{"compound": "antifluorite Mg2Pb", "method": "r2SCAN", "cell volume per atom [Å³/atom]": 26.5, "expt.": "volume 26.62 Å³/atom (diffraction)"}
{"compound": "trigonal Mg3Si2GeSb6", "space_group": "P31m, No. 157", "method": "MACE-MPA-0 (machine-learned potential)", "cell volume per atom [Å³/atom]": 32.2}
{"compound": "hexagonal Ta2Al3C4", "space_group": "P63/mmc, No. 194", "method": "PET-OMAD-S (machine-learned potential)", "cell volume per atom [Å³/atom]": 11.0}
{"compound": "cubic ordered Zn2Sn0.5Si0.5O4", "space_group": "F-43m, No. 216", "method": "r2SCAN", "cell volume per atom [Å³/atom]": 10.6}
{"compound": "CsRbH2", "space_group": "R-3m", "method": "PBEsol", "cell volume per atom [Å³/atom]": 28.3}
{"compound": "Sn2GeSi2", "space_group": "R3m", "system": "-2% biaxial strain in the (0001) plane", "method": "PET-MAD-S 1.6 (machine-learned potential)", "cell volume per atom [Å³/atom]": 25.7}
{"compound": "monoclinic In3As2Sb", "space_group": "Cm, No. 8", "system": "Cm order with 50% unlike pairs", "method": "PET-OMAD-S (machine-learned potential)", "cell volume per atom [Å³/atom]": 30.3}
{"compound": "PtPdSe2S2", "space_group": "P-1", "system": "-3% uniaxial strain along [001]", "method": "rev-vdW-DF2", "cell volume per atom [Å³/atom]": 20.6}
{"compound": "rhombohedral TaNbMo3", "space_group": "R3m, No. 160", "system": "+3.6% uniaxial strain along [1-100]", "method": "r2SCAN", "cell volume per atom [Å³/atom]": 16.7}
{"compound": "siderite (FeCO3)", "space_group": "R-3c", "system": "spins alternating (0001) planes", "method": "PBEsol", "cell volume per atom [Å³/atom]": 9.4, "expt.": "FeCO3 (R-3c): volume 9.75 Å³/atom (diffraction)"}
{"compound": "rhombohedral SrAl2ZrO6", "space_group": "R32, No. 155", "system": "at 16 GPa", "method": "PBEsol", "cell volume per atom [Å³/atom]": 9.4}
{"compound": "perovskite YScO3", "method": "PBE", "cell volume per atom [Å³/atom]": 12.5}
{"compound": "cubic Ca2SnZrO6", "space_group": "Fm-3m, No. 225", "system": "at 10 GPa", "method": "PBEsol", "cell volume per atom [Å³/atom]": 12.7}
{"compound": "CuBiH4", "space_group": "Cmmm", "system": "at 1 GPa", "method": "PBE+D3(BJ)", "cell volume per atom [Å³/atom]": 10.8}
{"compound": "rhombohedral ordered SnTe0.75Se0.25", "space_group": "R3m, No. 160", "method": "PBE", "cell volume per atom [Å³/atom]": 33.0}
{"compound": "hexagonal Ta4VN5", "space_group": "P-6m2, No. 187", "system": "-1.6% biaxial strain in the (0001) plane", "method": "SCAN", "cell volume per atom [Å³/atom]": 10.0}
{"compound": "orthorhombic ordered Hf0.5Zr0.25Ti0.25O2", "space_group": "C222, No. 21", "system": "+1.5% biaxial strain in the (001) plane", "method": "PET-OMat-S+D3(BJ) (machine-learned potential)", "cell volume per atom [Å³/atom]": 13.6}
{"compound": "orthorhombic YBiMn2O7", "space_group": "Imma, No. 74", "method": "PBE+U", "cell volume per atom [Å³/atom]": 11.9}
{"compound": "orthorhombic CdZnSnO4", "space_group": "Pmma, No. 51", "system": "+0.8% biaxial strain in the (001) plane", "method": "vdW-DF-cx", "cell volume per atom [Å³/atom]": 13.2}
{"compound": "orthorhombic OsRuB4", "space_group": "Pmm2, No. 25", "system": "-2% biaxial strain in the (001) plane", "method": "MACE-MPA-0 (machine-learned potential)", "cell volume per atom [Å³/atom]": 8.7}
{"compound": "ordered chalcopyrite ZnSnP2", "system": "+2.4% biaxial strain in the (100) plane", "method": "PET-OMAD-S+D3(BJ) (machine-learned potential)", "cell volume per atom [Å³/atom]": 22.0}
{"compound": "InAlPAs", "space_group": "Pmm2", "system": "at 2 GPa", "method": "PBEsol", "cell volume per atom [Å³/atom]": 23.4}
{"compound": "tetragonal PbAl2ZrO6", "space_group": "I-42m, No. 121", "method": "PBEsol", "cell volume per atom [Å³/atom]": 10.3}
{"compound": "orthorhombic B3P2Sb", "space_group": "Cmc21, No. 36", "method": "r2SCAN", "cell volume per atom [Å³/atom]": 13.6}